DFT (PBE) gives Ga3AlPAs3 [Amm2, #38] (uniaxial strain ε = +0.8% along [010]) a longest center-to-vertex distance in the Al coordination polyhedron of 2.462 Å and an average Poisson strain of -0.177 %.
r2SCAN meta-GGA gives LaAsP2 [C2/m, #12] (ε_biax = -3% in the (010) plane) an atomic volume of 20.9 Å³ per atom.
DFT (PBEsol) predicts that lead zirconium selenide (Pb3Zr2Se7) [I4/mmm, #139] has a calculated VBM–CBM gap of 0.00 eV.
AM05 gives Ba2BiTaO6 [Pmm2] (+3% uniaxial strain along [001]) a calculated VBM–CBM gap of 2.04 eV. When Ba2BiTaO6 (R-3) is measured, the band gap is 3.2 eV (film, 40 nm, optical absorption).